Computed values

* Ge$_{2}$AlTaO$_{6}$ [P4/mmm]: DFT-PBE ρ 6.332 g cm⁻³, average nearest-neighbour interatomic distance 2.033 Å, lattice parameter a 3.899 Å, length of lattice vector c 7.749 Å, ⟨d$_{NN}$⟩ (Ge site, 17-fold coordination) 2.877 Å
* PbBaZr$_{2}$O$_{6}$ [P4/mmm]: DFT-PBEsol ρ 7.168 g cm⁻³, average nearest-neighbour interatomic distance 2.249 Å, lattice parameter a 4.164 Å, length of lattice vector c 8.323 Å, ⟨d$_{NN}$⟩ (Ba site, 12-fold coordination) 2.948 Å
* hcp magnesium: DFT-PBEsol ρ 1.796 g cm⁻³, average nearest-neighbour interatomic distance 3.161 Å, lattice parameter a 3.174 Å, length of lattice vector c 5.150 Å, ⟨d$_{NN}$⟩ (Mg site, 12-fold coordination) 3.167 Å; vs experiment: density 1.7 g/cm³ (hcp, 293 K), a = 3.209, c = 5.213 Å (hcp, 293 K)
* WAl [P4/mmm]: DFT-PBE ρ 11.27 g cm⁻³, average nearest-neighbour interatomic distance 2.721 Å, lattice parameter a 2.721 Å, length of lattice vector c 4.195 Å, ⟨d$_{NN}$⟩ (W site, 12-fold coordination) 2.804 Å
* W$_{2}$Re$_{2}$S$_{3}$Se$_{5}$ [P3m1]: PBE+D3(BJ) ρ 9.121 g cm⁻³, average nearest-neighbour interatomic distance 2.463 Å, lattice parameter a 3.225 Å, length of lattice vector c 24.88 Å, ⟨d$_{NN}$⟩ (Re site, 6-fold coordination) 2.466 Å
* BiNbC$_{2}$ [P6$_{3}$mc]: r2SCAN+D3(BJ) ρ 7.088 g cm⁻³, average nearest-neighbour interatomic distance 2.120 Å, lattice parameter a 3.463 Å, length of lattice vector c 14.71 Å, ⟨d$_{NN}$⟩ (Nb site, 4-fold coordination) 2.059 Å
* magnesium scandium sulfide thiospinel, started as I-42d: DFT-r2SCAN ρ 2.656 g cm⁻³, average nearest-neighbour interatomic distance 2.488 Å, lattice parameter a 10.66 Å, smallest separation between any scandium atom and another atom 2.588 Å; vs experiment: a = 10.63 Å (spinel)
* BiP$_{2}$ [P2$_{1}$/m]: PBE+D3(BJ) ρ 6.990 g cm⁻³, average nearest-neighbour interatomic distance 2.370 Å, lattice parameter a 4.230 Å, unit-cell edge length b 4.385 Å, length of lattice vector c 7.151 Å, conventional unit cell angle β 103.9 °
* Li$_{2}$NiMn$_{3}$O$_{8}$ [R-3m]: DFT-PBE (remark: not the ground state) ρ 4.354 g cm⁻³, average nearest-neighbour interatomic distance 1.929 Å, lattice parameter a 5.770 Å, length of lattice vector c 14.50 Å, ⟨d$_{NN}$⟩ (Ni site, 6-fold coordination) 2.050 Å
* HfPbGeSiO$_{8}$ [P2]: DFT-PBEsol ρ 7.989 g cm⁻³, average nearest-neighbour interatomic distance 1.887 Å, lattice parameter a 4.527 Å, unit-cell edge length b 5.603 Å, length of lattice vector c 5.036 Å, conventional unit cell angle β 91.05 °
* ordered Hf$_{0.25}$Zr$_{0.75}$S$_{2}$ [Pmm2]: DFT-PBE ρ 4.723 g cm⁻³, average nearest-neighbour interatomic distance 2.547 Å, lattice parameter a 4.411 Å, unit-cell edge length b 8.813 Å, length of lattice vector c 6.410 Å, ⟨d$_{NN}$⟩ (S site, 2-fold coordination) 2.550 Å
* ordered Zr$_{0.75}$Ti$_{0.25}$O$_{2}$ [C222]: DFT-PBEsol ρ 4.610 g cm⁻³, average nearest-neighbour interatomic distance 2.008 Å, lattice parameter a 5.568 Å, unit-cell edge length b 10.43 Å, length of lattice vector c 5.577 Å, ⟨d$_{NN}$⟩ (Zr site, 6-fold coordination) 2.086 Å
* 4H-silicon carbide [P6$_{3}$mc], started as P63mc: DFT-PBEsol ρ 3.216 g cm⁻³, average nearest-neighbour interatomic distance 1.886 Å, lattice parameter a 3.080 Å, length of lattice vector c 10.08 Å, smallest separation between any silicon atom and another atom 1.884 Å; vs experiment: density 3.2 g/cm³ (4-layer polytype, ceramic, sintered, mixed 4H/6H, powder with 1.69 wt% O), a = 3.073, c = 10.115 Å (4H)
* As3Ga2AlN6 [Cm]: DFT-PBEsol ρ 4.925 g cm⁻³, average nearest-neighbour interatomic distance 1.884 Å, lattice parameter a 12.45 Å, unit-cell edge length b 3.106 Å, length of lattice vector c 8.302 Å, conventional unit cell angle β 93.36 °
* Ag$_{2}$In$_{2}$NF [P4mm], at 10 GPa: DFT (LDA) ρ 9.203 g cm⁻³, average nearest-neighbour interatomic distance 2.174 Å, first-shell ⟨d⟩ at the N site 2.110 Å
* ZrSi$_{5}$Ge$_{6}$ [P3m1]: DFT-PBE ρ 4.013 g cm⁻³, average nearest-neighbour interatomic distance 2.441 Å, lattice parameter a 3.976 Å, length of lattice vector c 20.17 Å, ⟨d$_{NN}$⟩ (Zr site, 4-fold coordination) 2.658 Å
* Al$_{2}$Ni [Fm-3m]: DFT-PBEsol ρ 4.175 g cm⁻³, average nearest-neighbour interatomic distance 2.441 Å, lattice parameter a 5.638 Å, ⟨d$_{NN}$⟩ (Ni site, 8-fold coordination) 2.441 Å
* rock-salt lithium fluoride: DFT-PBEsol ρ 2.695 g cm⁻³, average nearest-neighbour interatomic distance 1.999 Å, lattice parameter a 3.998 Å, ⟨d$_{NN}$⟩ (F site, 6-fold coordination) 1.999 Å; vs experiment: density 2.6 g/cm³ (single crystal, 293 K), a = 4.02 Å
* rock-salt scandium nitride [Fm-3m]: DFT-PBEsol ρ 4.398 g cm⁻³, average nearest-neighbour interatomic distance 2.233 Å, lattice parameter a 4.466 Å, ⟨d$_{NN}$⟩ (Sc site, 6-fold coordination) 2.233 Å; vs experiment: density 4.21 g/cm³ (B1), a = 4.505 Å (NaCl type)
* matlockite (PbFCl) [P4/nmm]: DFT-r2SCAN ρ 7.105 g cm⁻³, average nearest-neighbour interatomic distance 2.720 Å, lattice parameter a 4.107 Å, length of lattice vector c 7.251 Å, ⟨d$_{NN}$⟩ (Pb site, 4-fold coordination) 2.535 Å; vs experiment: density 7.12 g/cm³ (matlockite, specific gravity), a = 4.106, c = 7.23 Å (matlockite, 299 K, X-ray diffraction)
* ScGaBN3 [P-3m1]: DFT-r2SCAN ρ 4.309 g cm⁻³, average nearest-neighbour interatomic distance 1.828 Å, lattice parameter a 3.485 Å, length of lattice vector c 12.28 Å, ⟨d$_{NN}$⟩ (Ga site, 5-fold coordination) 2.057 Å
* ordered FeHg$_{0.5}$Cd$_{0.5}$ [Fm-3m]: DFT-PBE (remark: not the ground state) ρ 10.54 g cm⁻³, average nearest-neighbour interatomic distance 2.790 Å, lattice parameter a 6.443 Å, ⟨d$_{NN}$⟩ (Fe site, 8-fold coordination) 2.790 Å
* AuCrO2 [R-3m]: DFT-PBE ρ 9.479 g cm⁻³, average nearest-neighbour interatomic distance 2.032 Å, lattice parameter a 3.033 Å, length of lattice vector c 18.53 Å, ⟨d$_{NN}$⟩ (Au site, 2-fold coordination) 2.110 Å
* Li$_{4}$InH$_{4}$ [I4/m]: DFT-PBEsol ρ 2.593 g cm⁻³, average nearest-neighbour interatomic distance 1.981 Å, lattice parameter a 7.020 Å, length of lattice vector c 3.810 Å, ⟨d$_{NN}$⟩ (In site, 4-fold coordination) 2.515 Å
* Sc$_{3}$AlO$_{6}$ [Cm]: DFT-PBEsol ρ 3.565 g cm⁻³, average nearest-neighbour interatomic distance 1.905 Å, lattice parameter a 12.85 Å, unit-cell edge length b 3.183 Å, length of lattice vector c 6.023 Å, conventional unit cell angle β 102.9 °
* Rb$_{2}$KCrF$_{6}$ [Fm-3m]: DFT-PBE ρ 3.462 g cm⁻³, average nearest-neighbour interatomic distance 2.247 Å, lattice parameter a 8.969 Å, ⟨d$_{NN}$⟩ (K site, 6-fold coordination) 2.548 Å; vs experiment: a = 8.817 Å (diffraction)
* AgMnO$_{2}$ [P6$_{3}$/mmc]: DFT-PBEsol (remark: not the ground state; doubtful: the run may have ended in a false, metastable or unconverged electronic or spin state) ρ 6.726 g cm⁻³, average nearest-neighbour interatomic distance 2.021 Å, lattice parameter a 2.996 Å, length of lattice vector c 12.38 Å, ⟨d$_{NN}$⟩ (Mn site, 6-fold coordination) 1.995 Å
* ordered Mg$_{0.5}$Zn$_{0.5}$O [P4/mmm]: DFT-PBEsol ρ 5.294 g cm⁻³, average nearest-neighbour interatomic distance 2.118 Å
* Hf$_{3}$Nb$_{3}$Al$_{6}$C$_{10}$ [P-3m1]: DFT-PBEsol ρ 7.237 g cm⁻³, average nearest-neighbour interatomic distance 2.103 Å, lattice parameter a 3.285 Å, length of lattice vector c 26.92 Å, first-shell ⟨d⟩ at the Nb site 2.248 Å
* Ta$_{2}$CoCuSn$_{2}$ [P3m1]: DFT-PBEsol ρ 12.24 g cm⁻³, average nearest-neighbour interatomic distance 2.615 Å, lattice parameter a 4.365 Å, length of lattice vector c 5.934 Å, first-shell ⟨d⟩ at the Ta site 2.910 Å
* Heusler TiCo2Sn [Fm-3m], +2% uniaxial strain along [110]: DFT-PBEsol ρ 8.657 g cm⁻³, average nearest-neighbour interatomic distance 2.585 Å, shortest bond length from Sn to its first coordination sphere 2.594 Å, maximum distance from Sn to its first-shell neighbors 2.621 Å, avg. transverse strain ε$_{T}$ -0.560 %; vs experiment: unstrained TiCo2Sn (AlCu2Mn type, Fm-3m): density 8.49 g/cm³ (X-ray density)
* Zn$_{2}$NiH$_{4}$ [Cmmm]: DFT-PBEsol ρ 5.910 g cm⁻³, average nearest-neighbour interatomic distance 1.682 Å, lattice parameter a 5.358 Å, unit-cell edge length b 6.407 Å, length of lattice vector c 6.335 Å, ⟨d$_{NN}$⟩ (Zn site, 8-fold coordination) 2.191 Å